Calculated properties

Al$_3$BN$_4$ in P$\bar{4}$3m was studied in PBEsol+D3(BJ), where its average ε$_∞$ equals 4.912.

Hf$_2$ZrTiO$_8$ in I$\bar{4}$2m was studied in GGA-PBE, where its average ε$_∞$ equals 5.488.

luzonite AlGa$_3$As$_4$ in P$\bar{4}$3m was studied in GGA-PBEsol (remark: doubtful), where its average ε$_∞$ equals 13.38 and its direction-averaged n(0) equals 3.659.

CsAlSO in Imma was studied in GGA-PBE, where its average ε$_∞$ equals 3.551 and its direction-averaged n(0) equals 1.885.

Within GGA-PBEsol, Na2WO4 in Fd-3m is found to have an average ε$_∞$ of 2.870, a direction-averaged n(0) of 1.694 and an extraordinary minus ordinary refractive index of 0.000. Measurements on it find a refractive index of 1.679 (powder, at 589 nm, grain immersion).

Sn$_2$HfGeN$_4$ in Cm was studied in GGA-PBEsol, where its average ε$_∞$ equals 9.842 and its direction-averaged n(0) equals 3.137.

InGaAl4P6 in P3m1, No. 156 was studied in GGA-PBEsol, where its average ε$_∞$ equals 9.089.

Within GGA-PBEsol, MgSnPbBr$_6$ in P312 is found to have an average ε$_∞$ of 5.254 and a direction-averaged n(0) of 2.292.

Within PBE+D3(BJ), Hf$_2$SeS$_3$ in P$\bar{3}$m1 (remark: doubtful) is found to have an average ε$_∞$ of 10.00 and a direction-averaged n(0) of 3.162.

Within GGA-PBE, ZnCdSSe in Pm (remark: doubtful) is found to have an average ε$_∞$ of 7.027 and a direction-averaged n(0) of 2.651.

alpha-cristobalite germanium(IV) oxide was studied in GGA-PBE, where its average ε$_∞$ equals 2.897, its direction-averaged n(0) equals 1.702 and its extraordinary minus ordinary refractive index equals -0.009. When GeO2 (P42/mnm) is measured, the electronic permittivity is 4.1 (in the basal plane). When GeO2 (hexagonal, P3121) is measured, the size of the birefringence is 0.04. When GeO2 (quartz, P3121) is measured, the refractive index is 1.735.

Ba$_3$SrF$_8$ in Pm$\bar{3}$m was studied in GGA-PBEsol, where its average ε$_∞$ equals 2.389, its direction-averaged n(0) equals 1.546 and its extraordinary minus ordinary refractive index equals 0.000.

Within GGA-PBE, Ti2GeO6 in C222 is found to have an average ε$_∞$ of 3.238 and a direction-averaged n(0) of 1.800.

CdMgZn2O4 in Amm2 was studied in GGA-PBEsol (remark: doubtful), where its average ε$_∞$ equals 5.096 and its direction-averaged n(0) equals 2.257.

Within PBE+D3(BJ), Mg2Br3Cl in Cm is found to have an average ε$_∞$ of 3.285 and a direction-averaged n(0) of 1.812.

Na$_5$Li$_3$O$_4$ in P$\bar{4}$3m was studied in GGA-PBEsol, where its average ε$_∞$ equals 3.096, its direction-averaged n(0) equals 1.760 and its extraordinary minus ordinary refractive index equals 0.000.

SnSi$_2$GeO$_8$ in P1 was studied in r2SCAN meta-GGA, where its average ε$_∞$ equals 2.589 and its direction-averaged n(0) equals 1.609.

NaLi$_2$N$_3$C$_3$O$_3$ in Cm was studied in GGA-PBE, where its average ε$_∞$ equals 2.339 and its direction-averaged n(0) equals 1.530.

ScSiGeNbO$_8$ in I$\bar{4}$m2 was studied in GGA-PBEsol, where its average ε$_∞$ equals 4.866, its direction-averaged n(0) equals 2.206 and its extraordinary minus ordinary refractive index equals 0.076.

Within GGA-PBEsol, TiSnGeSiO$_8$ in P1 is found to have an average ε$_∞$ of 2.787 and a direction-averaged n(0) of 1.669.

YGaO$_3$ in R$\bar{3}$c was studied in GGA-PBE, where its average ε$_∞$ equals 4.635, its direction-averaged n(0) equals 2.153 and its extraordinary minus ordinary refractive index equals -0.082.

Within GGA-PBE, YScF$_6$ in Fm$\bar{3}$m is found to have an average ε$_∞$ of 2.081, a direction-averaged n(0) of 1.443 and an extraordinary minus ordinary refractive index of 0.000.

cristobalite-type boron orthophosphate in I$\bar{4}$ was studied in GGA-PBEsol, where its average ε$_∞$ equals 2.634, its direction-averaged n(0) equals 1.623 and its extraordinary minus ordinary refractive index equals 0.007. As measured, it has an electronic permittivity of 2.7 (tetragonal I-4, single crystal, in the basal plane, 300 K, FTIR reflectivity), a refractive index of 1.597 (high-cristobalite type, at 589 nm, mean index) and a size of the birefringence of 0.0052 (at 1014 nm).

Cs2PtClF5 in I4mm was studied in GGA-PBEsol, where its average ε$_∞$ equals 2.508, its direction-averaged n(0) equals 1.584 and its extraordinary minus ordinary refractive index equals 0.031.

TiGeSi$_2$N$_4$O$_2$ in P1 was studied in GGA-PBE, where its average ε$_∞$ equals 4.280 and its direction-averaged n(0) equals 2.069.

Sr2HfTiO6 in P4mm was studied in GGA-PBEsol, where its average ε$_∞$ equals 4.975.

Within DFT-LDA, Ba$_4$I$_5$Cl$_3$ in Pm is found to have an average ε$_∞$ of 4.252 and a direction-averaged n(0) of 2.062.

Within GGA-PBEsol, rhombohedral sodium metaniobate in R3c is found to have an average ε$_∞$ of 5.416, a direction-averaged n(0) of 2.327 and an extraordinary minus ordinary refractive index of -0.066.

cubic perovskite calcium metastannate was studied in GGA-PBE, where its average ε$_∞$ equals 4.244, its direction-averaged n(0) equals 2.060 and its extraordinary minus ordinary refractive index equals 0.000.

K2Ag4Cl4IBr in Pm was studied in GGA-PBEsol, where its average ε$_∞$ equals 3.530 and its direction-averaged n(0) equals 1.879.

half-Heusler LiZnAs in F-43m was studied in GGA-PBEsol (remark: doubtful), where its average ε$_∞$ equals 13.46 and its direction-averaged n(0) equals 3.670.

Within GGA-PBEsol, LiCa$_4$B$_3$N$_6$ in Im$\bar{3}$m is found to have an average ε$_∞$ of 4.532, a direction-averaged n(0) of 2.129 and an extraordinary minus ordinary refractive index of 0.000.